Computed values

Crystal	Space group	Case	measured	Method	V/N [Å^3/atom]
ordered InP0.25As0.75	P-43m	uniaxial [111] strain of +1.6%	-	GFN1-xTB (tight binding)	27.8
Si1 Sn1 Te1	P4/nmm	+0.8% biaxial strain parallel to (001)	-	r2SCAN+rVV10	25.2
In1 Pd1 Sc2	F-43m	-	-	PBEsol	18.8
Ag1 H3 O1 Zn2	P4/mmm	-	-	PBEsol	11.0
ordered Sn0.5Ge0.1Si0.4	R3m	+2% biaxial strain parallel to (11-20)	-	PET-MAD-S 1.6 (machine-learned potential)	28.1
wurtzite Si0.5Ge0.5	P6_3mc	-	-	PBEsol	21.4
In1 Te4 V1	P2/m	+0.75% biaxial strain parallel to (001)	-	PBE+D3(BJ)	27.4
ordered Sn0.25Si0.25Ge0.5	Pm	-	-	PET-OMAD-S (machine-learned potential)	24.5
Al2 Ga3 In1 N6	Cm	uniaxial [010] strain of +2%	-	MACE-MPA-0 (machine-learned potential)	12.1
ordered Ga0.5In0.5N	P4/mmm	-	-	PET-MAD-S 1.6 (machine-learned potential)	11.1
O5 Ta1 V1	Pmn2_1	-	O5 Ta1 V1 (Pnma): volume 16.19 Å³/atom (diffraction)	PET-MAD-S 1.6 (machine-learned potential)	13.0
As3 Ga2 In4 P3	Cm	uniaxial [001] strain of -2.25%	-	PBEsol	24.6
Ni	Fm-3m	-	volume 10.94 Å³/atom (293 K, diffraction)	revPBE	11.1
ordered Ga0.5Al0.5N	P3m1	-	-	MACE-MPA-0 (machine-learned potential)	11.2
CoPdNi2	Pmm2	+2.4% biaxial strain in the (010) plane	-	PET-OMat-S (machine-learned potential)	12.5
Co1 Ru1 Si2	P2_1	-3% biaxial strain parallel to (001)	-	PBEsol	11.5